monoclinic TaWSe4 in #12 by r2SCAN+D3(BJ)-ATM (remark: doubtful: it includes the strain energy of another functional's geometry) => energy of formation -0.76 eV per atom
triclinic Mg4Si3GeN8 in #1 by PET-MAD-S 1.6 (machine-learned potential) => energy of formation -1.23 eV per atom
orthorhombic Ca2CuO3 in #71 by r2SCAN+D3(BJ) (remark: doubtful: it includes the strain energy of another functional's geometry) => energy of formation -2.48 eV per atom
cubic CsTlAgTiF6 in #216 by RPBE (remark: doubtful: it includes the strain energy of another functional's geometry) => energy of formation -2.54 eV per atom
rhombohedral CdSiO3 in #155 by r2SCAN+D3(BJ) (remark: doubtful: it includes the strain energy of another functional's geometry) => energy of formation -2.06 eV per atom [expt.: CdSiO3 (monoclinic, P21/c): formation enthalpy -1189 kJ/mol (298 K)]
MgZnCl4 in C2/m by PET-MAD-S 1.6 (machine-learned potential) (remark: doubtful: it includes the strain energy of another functional's geometry) => energy of formation -1.76 eV per atom
TiMoSi2 in P21/m by PET-OMAD-S (machine-learned potential) (remark: doubtful: it relaxed to a cell whose proportions differ from the given one's by over 8%) => energy of formation -0.63 eV per atom
CoRu3Si8 in Pm-3m by DFT-r2SCAN (remark: doubtful: it includes the strain energy of another functional's geometry) => energy of formation -0.29 eV per atom
monoclinic ordered CdAs1.5P0.5 in #5 by PET-OMAD-S (machine-learned potential) => energy of formation -0.05 eV per atom
CuPt-ordered In0.5Ga0.5Sb by DFT-PBEsol => energy of formation -0.07 eV per atom
monoclinic KO3Cl in #11 by revTPSS (remark: doubtful: it includes the strain energy of another functional's geometry) => energy of formation -0.69 eV per atom [expt.: formation enthalpy -397.7 kJ/mol (298.15 K, National Bureau of Standards evaluation of thermochemical measurements)]
Sr2TiSnO6 in P4/mmm by rSCAN (remark: doubtful: it includes the strain energy of another functional's geometry) => energy of formation -2.95 eV per atom